Compound, Symmetry, Case, observed, Functional, Remark, Result
tetragonal Au2 Cu1 P1 S4, I4̄, -, -, r²SCAN+D3(BJ), -, formation energy -0.16 eV/atom
orthorhombic Cu1 O3 Si1, Pmma, -, -, rVV10, not the ground state; without LO-TO splitting, highest zone-center phonon frequency 1020 cm-1
monoclinic Cl4 Na1 O1 V1, C2, on the lattice of NaTaOCl4, -, r²SCAN+D3(BJ), without LO-TO splitting, highest zone-center phonon frequency 936 cm-1
rhombohedral C1 N1 Na1 O1, R3̄, at 4 GPa, -, r²SCAN, -, lowest optical phonon at the zone centre (negative if imaginary) 48.19 cm⁻¹; mean electronic relative permittivity 2.208; long-wavelength refractive index (mean over directions) 1.486; birefringence (extraordinary less ordinary index) 0.285
cubic Cu1 Ga1 Rh1 Ti1, F4̄3m, -2.4% biaxial strain in the (111) plane, -, r²SCAN+rVV10, -, volume 13.3 Å³/atom
orthorhombic Ca1 Hf2 O6 Sr1, Imm2, -, -, HSE03+SOC, -, lowest optical phonon at the zone centre (negative if imaginary) 42.84 cm⁻¹
hexagonal Y1 Zr3, P6₃/mmc, -, -, PBEsol, -, phonon-limited resistivity at 300 K 48.4 μΩ cm
tetragonal Al1 Si1 Sr1 Zn2, I4mm, -, -, PBEsol, -, "elastic constant C33 135.3 GPa; elastic constant C44 58.05 GPa; Drude plasma energy (mean over directions) 4.525 eV; Drude plasma energy (in the basal plane) 5.096 eV; Drude plasma energy (along c) 3.079 eV; resistivity times mean free path, ρλ (mean over directions) 20.82 10⁻¹⁶ Ω m²"
trigonal As1 Te2 Y3, P3̄m1, +0.75% biaxial strain in the (0001) plane, -, r²SCAN, without LO-TO splitting, highest zone-center phonon frequency 204 cm-1
Bi2ScO4F, C2/m, -, -, r²SCAN+D3(BJ)-ATM, -, lowest optical phonon at the zone centre (negative if imaginary) 62.11 cm⁻¹; mean electronic relative permittivity 5.499; long-wavelength refractive index (mean over directions) 2.345
orthorhombic B4 Ta3, Immm, -, volume 10.30 Å³/atom (diffraction), AM05, -, volume 10.2 Å³/atom
orthorhombic Co1 Ir1 Ru1 W1, Pmmm, -, -, AM05, -, volume 13.1 Å³/atom
Rh2GaGe, Fm-3m, -, -, optB88-vdW, -, volume 14.3 Å³/atom
monoclinic Au2 Ga2 S1 Se3, C2, -, -, HSEsol, -, theoretical band gap 1.16 eV
AgSO4, P-1, +3% biaxial strain in the (010) plane, -, r²SCAN, -, theoretical band gap 0.00 eV
tetragonal Al3 Bi5 Ga2, I4̄m2, -, -, PBEsol, -, shear modulus (Hill average) 21.18 GPa; Young's modulus (Hill average) 54.49 GPa; elastic constant C11 73.87 GPa; elastic constant C12 21.71 GPa; elastic constant C13 32.54 GPa; elastic constant C33 61.28 GPa
cubic Ba1 Mn1 O6 Sr1 Te1, F4̄3m, -, -, MACE-MPA-0 (machine-learned potential), not the ground state, bulk modulus 117 GPa
monoclinic F4 Rb2 S2 Te1, C2/m, -, -, r²SCAN+D4, -, mean electron effective mass 1.19 m_e
orthorhombic Al1 As1 Ga1 N1, Pmc2₁, -, -, PET-OMAD-S (machine-learned potential), -, formation energy -0.49 eV/atom
tetragonal Ag1 Pd3, I4/mmm, -, -, r²SCAN, -, volume 15.5 Å³/atom
orthorhombic Li7 Na1 O4, Imm2, -, -, HSE06, -, highest zone-centre vibration of the computed cell 678.2 cm⁻¹
CsRbLi4Br6, C2/m, -, -, DD-RSH-CAM, -, theoretical smallest direct gap 7.211 eV
orthorhombic La1 Mo1 N3, Pmc2₁, +1.6% uniaxial strain along [010], -, r²SCAN, -, theoretical smallest direct gap 1.793 eV
tetragonal Cu2 Ni1 Zn3, P4/mmm, -, -, PBEsol, -, formation energy -0.15 eV/atom